First-principles data

[GGA-PBEsol] CdNa₂STe (space group P3m1): cell volume per atom = 25.7 Å³/atom
[r2SCAN+rVV10] Co₃PdSi₄ (space group R3) (remark: doubtful: it includes the strain energy of another functional's geometry): E_f = -0.41 eV/atom
[HSE06 hybrid DFT] TiCuAl3 (space group I4mm): computed E_gap = 0.00 eV
[GGA-PBEsol] MgAgCu2 (space group I4/mmm) (remark: without LO-TO splitting): highest Γ-point phonon frequency = 285 cm^-1
[DFT-LDA] hafnium germanate (space group I4₁/amd) (remark: without LO-TO splitting): highest Γ-point phonon frequency = 936 cm^-1
[HSE06 hybrid DFT] AuIn₂Ni (space group R3m) (remark: without LO-TO splitting): highest Γ-point phonon frequency = 216 cm^-1
[mTASK] delafossite CuGaO2 (space group R-3m), +1.6% uniaxial strain along [0001]: computed Eg (direct) = 2.466 eV; vs experiment: unstrained CuGaO2 (Pna21): band gap = 1.47 eV (powder, diffuse reflectance absorption edge)
[WC] AuPt₄ (space group R-3m): DOS near EF (about ±0.2 eV) = 1.472 states/eV per atom
[HSE12s+SOC] As₂BaCu₄ (space group Cmmm), +2.4% biaxial strain in the (100) plane: cell volume per atom = 19.8 Å³/atom; vs experiment: unstrained As2BaCu4 (R-3m): volume = 18.09 Å³/atom (diffraction)
[AM05] CuAu-ordered GaAlN2 (space group P-4m2): computed Eg (direct) = 2.824 eV
[GGA-PBEsol] InAlO3 (space group P21/m): incompressibility = 141 GPa
[r2SCAN meta-GGA] magnesium telluride (space group R3m), at 2 GPa: cell volume per atom = 32.1 Å³/atom; vs experiment: MgTe (P63mc) at ambient pressure: volume = 32.42 Å³/atom (diffraction)
[HSE06+BSE] HfO₈Zr₃ (space group I-42m): refractive index at 589 nm including excitonic effects = 2.289
[DFT-LDA] aluminium nitride (space group R3m): energy difference ΔE with respect to the wurtzite phase = 12.59 meV atom⁻¹
[PET-OMAD-S (machine-learned potential)] AlGa11 (space group Cm): E_f = 0.07 eV/atom
[PET-MAD-S 1.6 (machine-learned potential)] KAgZrF6 (space group P312): stiffness matrix element C44 = 12.39 GPa, ν_VRH = 0.347, polycrystalline longitudinal sound velocity = 3.093 km s⁻¹, isotropic aggregate VS = 1.496 km s⁻¹, Debye temperature from elastic constants = 189.5 K